Simulation summary

compound, symmetry, functional, mean atomic volume [Å³ per atom], measured
Li2ZrF6, P-31m, PBE+D3, 11.2, volume 11.09 Å³/atom (diffraction)
Yb, Fm3̄m, r2SCAN+D3, 34.0, Yb (P63/mmc): volume 41.63 Å³/atom (diffraction)
GdAgGe, P6̄2m, optB86b-vdW, 20.9, volume 20.92 Å³/atom (diffraction)
CsSc(SeO₃)₂, Pnma, DFT-PBEsol, 17.2, "volume 17.12 Å³/atom (298 K, diffraction)"
tetragonal BaTiO3, P4mm, vdW-DF3-opt2, 12.8, volume 12.86 Å³/atom (diffraction)
rhombohedral PrAlO₃, -, DFT (r2SCAN), 10.7, volume 10.78 Å³/atom (diffraction)
CsTmZnTe3, Cmcm, optB86b-vdW, 34.8, "volume 34.86 Å³/atom (153 K, diffraction)"
hcp Tm, -, hybrid DFT (HSE06), 31.2, volume 30.10 Å³/atom (diffraction)